Task: estimate the PET-OMat-S (machine-learned potential) result for the potassium lead phosphide K4PbP2 in R-3m.
Answer: elastic stiffness constant C44 7.65 GPa, VRH Poisson's ratio 0.251, longitudinal sound speed in the polycrystalline material 3.102 km s⁻¹, transverse wave speed cT in a polycrystalline solid 1.789 km s⁻¹ and θD from elastic constants 174.1 K

Task: estimate the LDA result for Pd8PI in P-4.
Answer: near-Fermi-level density of states (DOS, window half-width ≈ 0.2 eV) 0.481 states/eV per atom

Q: What does PET-OMAD-S (machine-learned potential) give for HfPtGe2 in Pmn21 (-2% biaxial strain in the (001) plane)?
A: The strain energy per atom is 6.673 meV/atom and the mean in-plane stress (negative in compression) is -3.133 GPa.

Task: estimate the PBEsol result for tetragonal perovskite PbVO3 (+0.8% biaxial strain in the (110) plane).
Answer: magnetic moment 0.20 μ_B/atom

Q: What does LDA give for the aluminum niobium carbide Al4Nb3C6 in R-3m?
A: The near-Fermi-level density of states (DOS, window half-width ≈ 0.4 eV) is 0.262 states/eV per atom.

Task: estimate the LDA result for the strontium manganese iron oxide Sr2MnFeO6 in P4/mmm.
Answer: near-Fermi-level density of states (DOS, window half-width ≈ 0.2 eV) 0.363 states/eV per atom, spin polarization around the Fermi energy 36.02 % and largest local magnetic moment (spin contribution) 2.656 μB

Q: What does PBE give for Al4P3N in P-43m?
A: The electron effective mass m* is 0.22 m_0.

Q: What does PBE give for Ta4Nb4As3P5 in Pm (+1.6% uniaxial strain along [100], other dimensions held)?
A: The mean nearest-neighbour (NN) spacing is 2.563 Å, the min. Ta–1NN distance is 2.528 Å and the first-shell Ta bond distance (max.) is 2.656 Å.

Q: What does MACE-MPA-0 (machine-learned potential) give for intermetallic PtNi3In4 in R3?
A: The bulk modulus is 105 GPa.

Q: What does PBE give for SnGeSc4Te8 in C222 (+2% biaxial strain in the (001) plane)?
A: The first-shell Ge bond distance (max.) is 3.111 Å and the strain perpendicular to the (001) plane is -1.400 %.

Experimentally, SnS (Pnma) has a shear modulus of 23.1 GPa (at room temperature, from the speeds of sound, on a sintered polycrystal), a Young's modulus of 39.6 GPa (ultrasonic pulse echo) and a Poisson's ratio of 0.37 (ultrasonic pulse echo).
Q: What does optB88-vdW give for rock-salt SnS in Fm-3m?
A: The VRH shear modulus G is 34.35 GPa, the Hill-averaged Young's modulus is 85.89 GPa, the elastic stiffness constant C11 is 138.3 GPa, the elastic stiffness constant C12 is 16.74 GPa, the elastic stiffness constant C44 is 22.99 GPa and the VRH Poisson's ratio is 0.250.

In the lab, AlAs (F-43m) shows a band gap of 2.23 eV.
Task: estimate the r2SCAN result for WZ AlAs.
Answer: computed band-gap energy 2.13 eV